Simulation summary

C10H14N2O6 in C2 / r2SCAN+rVV10 / volume per atom 8.3 Å³/atom [experimental value: volume = 9.14 Å³/atom (163 K, diffraction)]
Ca3Co2Ge7 in Cmmm / r²SCAN / interband part of Im ε(ω) at a photon energy of 3 eV 16 / interband part of Im ε(ω) at a photon energy of 5 eV 7.9
AgCoIrF6 in P-31c / r2SCAN+U / maximum integrated spin magnetization within an atomic sphere 2.65 μ_B
Ba6S5F in C2/m / r2SCAN+rVV10 / modulus of elasticity in shear 24.2 GPa / elastic modulus 61.4 GPa / Poisson ratio 0.27 / calculated density 4.51 g/cm³ / bulk modulus 43.8 GPa / universal anisotropy index A^U 0.98
LaMgAl in Imma / r²SCAN / elastic stiffness C44 31.5 GPa / elastic stiffness C55 36.2 GPa / elastic stiffness C66 32.8 GPa
LiCo(CO3)2·4H2O in Cc / r2SCAN+U+rVV10 / average net Bader charge per Li atom 0.90 e / average net Bader charge per Co atom 1.54 e / average net Bader charge per H atom 0.63 e / average net Bader charge per C atom 2.36 e / average net Bader charge per O atom -1.22 e
La5Ni2As in I4/mcm / r²SCAN / elastic stiffness C11 62.0 GPa / elastic stiffness C12 54.7 GPa / elastic stiffness C13 38.9 GPa / elastic stiffness C33 69.6 GPa / elastic stiffness C44 11.2 GPa / elastic stiffness C66 16.5 GPa
YCu2Zn2 in I4/mmm / r²SCAN / C_abs/V of a small sphere in water (400–700 nm) 31 μm²/μm³ / C_abs/V of a small sphere in water (700–1350 nm) 2.2 μm²/μm³
SrRu2IrGa4 in R-3m / r²SCAN / unscreened free-carrier plasma energy ħω_p 4.09 eV / lowest principal unscreened plasma frequency 0.99 eV / lowest bulk plasmon energy 16.23 eV / αs (opaque sample) 46 % / luminous transmittance of a 10 nm thick film 32 % / width of the energy range where the principal components of Re ε differ in sign 0.18 eV
AgBSe2 in C2/c / r²SCAN / elastic stiffness C46 3.5 GPa
BaCu2As2 in P4/mmm / r²SCAN / EFG tensor eigenvalue Vzz for Ba -4.68 ×10²¹ V/m² / Ba-site field-gradient asymmetry parameter 0.00 / absolute value of eQV_zz/h at the barium nucleus 26.7 MHz / Ba NQR frequency ν_NQR (highest line) 13.3 MHz / EFG tensor eigenvalue Vzz for Cu 1.12 ×10²¹ V/m² / Cu-site field-gradient asymmetry parameter 0.12
Sr3ZnRu2O9 in P-3m1 / r²SCAN / energy above the hull (EAH) 8 meV atom⁻¹ / cohesive energy per atom 5.13 eV atom⁻¹ / calculated density 6.10 g/cm³
Y4Si7 in C2/m / r²SCAN / average net Bader charge per Y atom 1.59 e / average net Bader charge per Si atom -0.91 e
ScZr3Al2 in Pnma / r²SCAN / C_abs/V of a small sphere in water (400–700 nm) 14 μm²/μm³ / C_abs/V of a small sphere in water (700–1350 nm) 4.4 μm²/μm³
Ni4Al in Imma / r²SCAN / NN Ni–Ni separation 2.27 Å / shortest Ni–Al distance 2.44 Å
Sr3LaPt8 in R3m / r²SCAN / g(EF) 0.88 per eV per atom